Computed values

GGA-PBE run on Al finished: density of states within about 0.2 eV of the Fermi level = 0.388 states/eV per atom, mean Fermi velocity = 15.04 10⁵ m/s, shear modulus (Hill average) = 31.59 GPa, Young's modulus (Hill average) = 83.49 GPa, elastic constant C11 = 113.8 GPa, elastic constant C12 = 59.97 GPa [expt.: shear modulus = 26 GPa (bulk), Young's modulus = 70.3 GPa (isotropic), C11 = 107 GPa (face-centred cubic, literature experiment), C12 = 62 GPa (fcc, single crystal, 298 K)]
PBE+D3 run on Al1 As4 Ga6 N3 (R3m) finished: volume = 18.0 Å³/atom
PET-OMat-S+D3(BJ) (machine-learned potential) run on ordered Sc0.8In0.2N (I4/mmm), uniaxial [110] strain of +2% finished: volume = 11.7 Å³/atom
rVV10 run on ordered Hf0.5Ti0.5SeTe (P3m1) finished: volume = 27.1 Å³/atom
GGA-PBEsol run on CdMn2ZnTe4 (Cm), +2% biaxial strain in the (001) plane (remark: doubtful: the gap is so narrow that the bands may be crossed or inverted) finished: calculated band gap = 0.03 eV
TPSS run on In1 S1, two-dimensional (2D) nanosheet, uniaxially strained in-plane by +1.5%, normal to a shortest lattice vector, remaining dimensions unchanged finished: electron affinity = 4.37 eV
GGA-PBE run on NiBe (Pm-3m) finished: density of states within about 0.2 eV of the Fermi level = 0.499 states/eV per atom, mean Fermi velocity = 4.503 10⁵ m/s
PET-OMat-S (machine-learned potential) run on Ba1 Mg4 (I4/mmm) finished: elastic constant C11 = 21.40 GPa, elastic constant C12 = 26.57 GPa, elastic constant C13 = 17.36 GPa, elastic constant C33 = 41.17 GPa, elastic constant C44 = 16.24 GPa
PET-OMat-S (machine-learned potential) run on Cr2 Mn4 V1 W1 (R-3m) finished: formation energy = -0.01 eV/atom
WC run on Co1 Lu1 Mn1 O4 (R3m), (0001) plane strained biaxially by -1.5% finished: largest spin moment on one atom = 3.607 μB
GFN1-xTB (tight binding) run on ordered Ge0.5Si2.5N4 (Pm) finished: electron effective mass = 0.89 m_e
r2SCAN+rVV10 run on MoTeSe (P3m1) (remark: doubtful: it includes the strain energy of another functional's geometry) finished: formation energy = -0.30 eV/atom
GGA-PBE run on GeBiSbTe4 (P2/m), +3% biaxial strain in the (100) plane finished: longest distance from Te to its first shell of neighbours = 3.463 Å
GGA-PBE run on K1 La1 O6 Ti1 Zr1 (P2/m) (remark: doubtful) finished: electron effective mass = 0.73 m_e
GGA-PBEsol run on Hf1 O6 Sc2 Sr1 (Imm2), (001) plane strained biaxially by +1.5% finished: hole mass (harmonic mean over directions) = 1.254 m_e, energy relative to the unstrained cell = 3.727 meV/atom, mean in-plane stress, positive in tension = 3.145 GPa
HSE06@PBE run on ordered PbSe0.5Te0.5 (P4mm) finished: calculated band gap = 0.68 eV [expt.: PbSe0.5Te0.5 (alloy, Fm-3m): band gap = 0.3 eV (300 K, optical gap)]
GGA-PBEsol run on GeSb2Te4 (R-3m), +1% biaxial strain in the (10-10) plane finished: strain normal to the (10-10) plane = -1.194 %
r²SCAN run on Mg3 S1 Se1 Te1 (P3m1) finished: volume = 27.3 Å³/atom
GGA-PBE run on Fe1 Ni1 Pt2 (P4/mmm), uniaxial [001] strain of -2.4% finished: density of states within about 0.2 eV of the Fermi level = 1.161 states/eV per atom, mean Fermi velocity = 3.326 10⁵ m/s, spin polarisation near the Fermi level = -43.52 %, largest spin moment on one atom = 2.954 μB, energy relative to the unstrained cell = 4.757 meV/atom, uniaxial stress, positive in tension = -4.295 GPa
r2SCAN+rVV10 run on ordered GeSe0.5Te0.5, two-dimensional (2D) nanosheet, uniaxial strain ε_yy = -1%, y in-plane and ⊥ shortest lattice vector finished: lattice constant a = 4.048 Å, lattice constant b = 4.308 Å, mean distance to the nearest neighbour = 2.615 Å, height between the outermost atoms = 8.751 Å, shortest distance from Te to its first shell of neighbours = 2.761 Å, transverse strain in the plane = 0.353 %
PBE+D3(BJ) run on Mo2 Nb1 S8 W1 (P3m1), (0001) plane strained biaxially by +0.75% finished: energy relative to the unstrained cell = 1.509 meV/atom, mean in-plane stress, positive in tension = 2.018 GPa
GGA-PBE run on Cs4BiTaCl12 (R-3m), +1% biaxial strain in the (0001) plane finished: lattice constant a = 7.850 Å, density = 3.286 g/cm³, mean distance to the nearest neighbour = 2.771 Å, shortest distance from Ta to its first shell of neighbours = 2.375 Å, longest distance from Ta to its first shell of neighbours = 2.375 Å, strain normal to the (0001) plane = -0.815 %
LDA run on Y3Ni13B2 (P6/mmm), at 3 GPa finished: calculated band gap = 0.00 eV
PET-OMat-S (machine-learned potential) run on YLuCl6, sheet, +1.5% biaxial strain in its plane (remark: without LO-TO splitting) finished: highest zone-center phonon = 273 cm-1